Computed values

monoclinic Zn$_{4}$Y$_{3}$LaCa$_{4}$ (Cm) | optB88-vdW (remark: doubtful: it includes the strain energy of another functional's geometry) | enthalpy of formation -0.21 eV per atom
cubic NiCuP (F$\bar{4}$3m) | SOGGA | bulk modulus 178 GPa
hexagonal WH (P6$_{3}$/mmc) | MACE-MPA-0 (machine-learned potential) | average volume per atom 8.9 Å³ per atom
trigonal PtSn$_{3}$S$_{6}$Se$_{2}$ (P3m1), uniaxially strained by +1.2% along [11$\bar{2}$0] | r2SCAN+D3(BJ) | average volume per atom 23.0 Å³ per atom
tetragonal Cs$_{2}$SeI$_{4}$ (I4/mmm) | hybrid DFT (HSE06) | average volume per atom 54.2 Å³ per atom
hexagonal CuScMg (P$\bar{6}$2m) | optB86b-vdW | calculated VBM–CBM gap 0.00 eV
monoclinic CaBaN$_{4}$ (C2), -3% equibiaxial strain in (001) | hybrid DFT (HSE06) (remark: doubtful: the k-mesh, or the interpolation on it, may be too coarse) | softest optical mode frequency at q = 0 (negative if unstable) 125.6 cm-1
trigonal Sr$_{3}$As$_{2}$ (P$\bar{3}$m1) | PBEsol+D3 (remark: doubtful: it includes the strain energy of another functional's geometry) | enthalpy of formation -1.25 eV per atom; vs experiment: Sr3As2 (phase not stated): formation enthalpy = -147.3 kcal/mol (298 K)
orthorhombic CaBaSi (Pnma) | PET-OMAD-S (machine-learned potential) | bulk modulus 31 GPa
hexagonal NaGeSb (P6$_{3}$mc), +2% equibiaxial strain in (0001) | optB88-vdW | energy relative to the unstrained structure 4.013 meV/atom | mean in-plane stress σ$_{∥}$ (positive = tensile) 1.202 GPa
trigonal WTa$_{3}$Hf$_{2}$C$_{6}$ (P$\bar{3}$m1) | DFT (PBEsol) | DOS near E$_{F}$ (about ±0.4 eV) 0.303 states/eV per atom | arithmetic mean of the Voigt and Reuss shear moduli 220.5 GPa | isotropic Young's modulus in the Voigt–Reuss–Hill (VRH) scheme 537.4 GPa | elastic constant C$_{11}$ 591.9 GPa | elastic constant C$_{12}$ 160.7 GPa | elastic constant C$_{13}$ 199.2 GPa
Ta2Zr2CN (P3m1) | DFT (PBEsol) | DOS near E$_{F}$ (about ±0.2 eV) 0.613 states/eV per atom | arithmetic mean of the Voigt and Reuss shear moduli 65.21 GPa | isotropic Young's modulus in the Voigt–Reuss–Hill (VRH) scheme 176.7 GPa | elastic constant C$_{11}$ 377.6 GPa | elastic constant C$_{12}$ 128.9 GPa | elastic constant C$_{13}$ 110.8 GPa
orthorhombic AlGa$_{2}$In$_{3}$As$_{6}$ (C222) | PET-OMAD-S (machine-learned potential) | enthalpy of formation -0.26 eV per atom
trigonal Li$_{3}$H$_{2}$F (P$\bar{3}$m1) | r2SCAN+D3(BJ)+SOC | enthalpy of formation -1.40 eV per atom
trigonal Ga$_{3}$CdSc$_{2}$ (P3m1) | DFT (PBEsol) | DOS near E$_{F}$ (about ±0.2 eV) 0.431 states/eV per atom | arithmetic mean of the Voigt and Reuss shear moduli 53.77 GPa | isotropic Young's modulus in the Voigt–Reuss–Hill (VRH) scheme 133.2 GPa | elastic constant C$_{11}$ 158.6 GPa | elastic constant C$_{12}$ 70.24 GPa | elastic constant C$_{13}$ 45.80 GPa
cubic ZnCuTiMg (F$\bar{4}$3m) | DFT (r2SCAN) | intrinsic resistivity at 300 K 18.5 μΩ cm
orthorhombic AgPS (Pnma), -1.2% equibiaxial strain in (001) | PET-OMAD-S (machine-learned potential) (remark: without LO-TO splitting) | highest Γ-point phonon frequency 508 cm-1
monoclinic Mn$_{3}$MgSTe$_{3}$ (C2) | HISS (remark: doubtful) | average volume per atom 29.9 Å³ per atom
Fe3Ge (Fm-3m) | r2SCAN+rVV10 | net magnetization 1.78 μ_B/atom; vs experiment: saturation moment per atom = 1.323 μB (saturation magnetisation)
cubic ZnBa (Pm$\bar{3}$m) | DFT (r2SCAN) (remark: without LO-TO splitting) | highest Γ-point phonon frequency 99 cm-1
tetragonal TiBaLi$_{2}$O$_{4}$ (I$\bar{4}$2m) | sX-LDA | calculated minimum vertical band gap 6.027 eV
rhombohedral HgMg$_{4}$S$_{2}$Se$_{3}$ (R3m) | DFT (PBEsol) | effective mass of electrons 0.13 m_e
orthorhombic Sn$_{2}$Ba$_{3}$O$_{7}$ (Cmmm) | r2SCAN+D3(BJ) | calculated minimum vertical band gap 2.643 eV
triclinic SnAl$_{2}$Si$_{3}$O$_{11}$ (P1) | optB88-vdW | directionally averaged hole effective mass (harmonic mean) 3.746 m_e